Calculated properties

| Formula | Symmetry | Method | Volume [Å³/atom] | experiment |
|---|---|---|---|---|
| Cu₂Se (cuprous selenide) | #12 | r²SCAN+rVV10 | 16.4 | Cu2Se (F-43m): volume = 16.60 Å³/atom (diffraction) |
| In₂O₇W | #129 | r²SCAN+rVV10 | 11.1 | - |
| MoNbTi₂ | #71 | r²SCAN | 16.8 | - |
| SbO2 | P-1 | r²SCAN | 17.7 | SbO2 (Pna21): volume = 12.81 Å³/atom (diffraction) |
| orthorhombic osmium diboride | #59 | r²SCAN | 9.2 | volume = 9.14 Å³/atom (diffraction) |
| MgMnO₄Sc | #10 | r²SCAN+U | 11.3 | - |
| Hf₂N₂O | #36 | HSE06 | 20.1 | - |
| Ba2MoSnAs4 | P42/mcm | r²SCAN | 28.9 | - |
| As₂Ga₂Zn | #160 | r²SCAN+rVV10 | 21.7 | - |
| N₂S₂Y₂Zr | #62 | r²SCAN+rVV10 | 18.7 | - |
| La3BiO6 | Cmc21 | r²SCAN | 17.2 | - |
| NbSb₂Th₂Zr | #71 | GGA-PBEsol | 25.3 | - |
| CeHgO₃Rb | #65 | r²SCAN | 22.6 | - |
| Be₃P₄Zn₃ | #25 | GGA-PBEsol | 15.5 | - |
| Ga3O4 | R3m | r²SCAN | 11.7 | - |
| Cu₃IrO₅ | #10 | r²SCAN | 10.8 | - |